How well do first-principles methods describe La5AgPb3 (P63/mcm)?

Lattice constant a. Calculations give 9.846 Å with DFT-r2SCAN. In the lab it is 9.774 Å (powder X-ray diffraction).

Lattice constant c. Calculations give 6.998 Å with DFT-r2SCAN. Experiment gives 6.89 Å (powder X-ray diffraction) and 6.89 Å (powder X-ray diffraction).

Debye temperature. Calculations give 111.7 K with SevenNet-0 (machine-learned potential), 180.1 K with DFT-r2SCAN and 175.3 K with DFT-PBEsol. Measurements give 142 K (from the low-temperature heat capacity, on a single crystal) and 158.3 K (single crystal, calorimetric, T^3 term of the specific heat).